DFT results

[r²SCAN] L12 Pd3Au: volume per atom = 15.5 Å³/atom
[PET-MAD-S 1.6+D3(BJ) (machine-learned potential)] Mg3N2 (R-3c): volume per atom = 11.8 Å³/atom
[PET-OMAD-S (machine-learned potential)] wurtzite indium arsenide: volume per atom = 28.3 Å³/atom; vs experimental value: InAs (F-43m): volume = 27.79 Å³/atom (diffraction)
[HSE] monoclinic KLaHf2O6 (potassium lanthanum hafnium oxide) (No. 12): volume per atom = 18.8 Å³/atom